When beta-PbLi is calculated with PET-OMAD-S (machine-learned potential), the atomic volume is 21.6 A^3/atom. When it is measured, the volume is 21.84 Å³/atom (diffraction).
When In2Sc4YN7 (Cm) (uniaxial strain ∥ [010]: +2.4%) is calculated with GGA-PBEsol, the conduction-band effective mass is 0.38 mₑ.
When InOBr (Pmmn) (+1.5% uniaxial strain along [010]) is calculated with PET-OMat-S+D3(BJ) (machine-learned potential), the energy relative to the unstrained structure is 1.228 meV/atom and the tension-positive uniaxial stress is 1.197 GPa.
We ran GGA-PBEsol on Ir4TiZr (F-43m) (pressurized to 15 GPa) and found that its atomic volume is 15.3 A^3/atom.